Within DFT (r2SCAN), tetragonal Ca3Ga2O6 [I4/mmm] (at p = 9 GPa) is found to have a calculated energy band gap of 2.56 eV.
Within DD-r2SCANH, K2ZnGeO4 [I-4] (on the lattice of K2CdGeO4) is found to have a calculated energy band gap of 6.23 eV.
Within WC, tetragonal Ga2AlBN4 [P-42m] (+0.75% shear deformation between [100] and [001]) is found to have a calculated energy band gap of 2.95 eV.
monoclinic CuHg2InTe4 [Cm] (biaxially strained by +1.2% in the (010) plane) was studied in vdW-DF, where its calculated energy band gap equals 0.00 eV.
Within DFT (r2SCAN), monoclinic Mn4ZnSSeTe3 [Cm] (remark: not the ground state) is found to have a calculated energy band gap of 0.56 eV.
tetragonal La5YAu4In2 [I4mm] was studied in optB86b-vdW, where its calculated energy band gap equals 0.00 eV.
tetragonal VTaRh6 [P4/mmm] was studied in DFT-PBEsol, where its calculated energy band gap equals 0.00 eV.
tetragonal V4Rh [I4/m] was studied in DFT-PBEsol, where its calculated energy band gap equals 0.00 eV.
Within DFT (r2SCAN), tetragonal Ta4AlW5 [P4/mmm] (biaxially strained by -0.5% in the (001) plane) is found to have a calculated energy band gap of 0.00 eV.
MgCuPd2 [P4/mmm] was studied in hybrid DFT (HSE06), where its calculated energy band gap equals 0.00 eV.
cubic Pb2AlNbO6 [Fm-3m] (+3.6% shear deformation between [001] and [110]) was studied in DFT (r2SCAN), where its calculated energy band gap equals 2.78 eV.
Within EV93, HgBr [I4/mmm] is found to have a calculated energy band gap of 2.49 eV.
cubic MgTiIrGa [F-43m] (at the lattice parameters of MgTiIrAl) was studied in DFT-PBEsol, where its calculated energy band gap equals 1.01 eV.
rhombohedral In3GaSe3S [R3m] (at p = 2 GPa) was studied in DFT (LDA), where its calculated energy band gap equals 0.24 eV.
Within rVV10, rhombohedral magnesium thioaluminate [R-3m] is found to have a calculated energy band gap of 1.90 eV. Experiment gives MgAl2S4 (Pnma) an optical gap of 4.33 eV (at 13 K, by optical absorption, on a single crystal).
Within hybrid DFT (HSE06), tetragonal V7Mo [I4/mmm] is found to have a calculated energy band gap of 0.00 eV.
Within DFT-PBEsol, tetragonal KGeO3 [P4mm] is found to have a calculated energy band gap of 0.00 eV.
Within hybrid DFT (HSE06), cubic Sn3Ge [Fm-3m] is found to have a calculated energy band gap of 0.00 eV.
tetragonal PbTiO3 [P4mm] was studied in hybrid DFT (HSE06), where its calculated energy band gap equals 3.06 eV.
FeCo2AlC [P4/mmm] (+2% biaxial strain in the (100) plane, other dimensions held) was studied in hybrid DFT (HSE06), where its calculated energy band gap equals 0.00 eV.
tetragonal Sr2CaInN [P4/mmm] was studied in HSE12s, where its calculated energy band gap equals 0.00 eV.
Within hybrid DFT (HSE06), Ag3Al [I4/mmm] is found to have a calculated energy band gap of 0.00 eV.
Within GW (G0W0 from HSE06), wurtzite beryllium oxide [P63mc] (uniaxial [1-100] strain of +2%) is found to have a calculated energy band gap of 11.04 eV. Experiment gives unstrained BeO (P63mc) a band gap of 10.59 eV (ground-state structure, not zinc-blende).
tetragonal NbRu2 [I4/mmm] was studied in optB88-vdW, where its calculated energy band gap equals 0.00 eV.
hexagonal Al3PAs2 [P63mc] was studied in DFT (LDA), where its calculated energy band gap equals 1.52 eV.
Within DFT (r2SCAN), monoclinic tristrontium tungstate [C2/m] is found to have a calculated energy band gap of 3.39 eV.
tetragonal Ga3P2As [I-4m2] (biaxially strained by -3% in the (001) plane) was studied in DD-r2SCANH, where its calculated energy band gap equals 1.82 eV.
tetragonal MoRh3Zn2 [P4/mmm] was studied in hybrid DFT (HSE06), where its calculated energy band gap equals 0.00 eV.
Within DFT-PBEsol, orthorhombic TiRuNiZn [Pmmm] is found to have a calculated energy band gap of 0.00 eV.
Within mBEEF, KHg2AlS4 [I222] (at 1 GPa) is found to have a calculated energy band gap of 2.13 eV.
Within hybrid DFT (HSE06), trigonal SrBePH [P3m1] is found to have a calculated energy band gap of 2.08 eV.
orthorhombic Cd2TiSe2S2 [Fmm2] (at the lattice parameters of Cd2SnSe2S2) was studied in hybrid DFT (HSE06), where its calculated energy band gap equals 2.08 eV.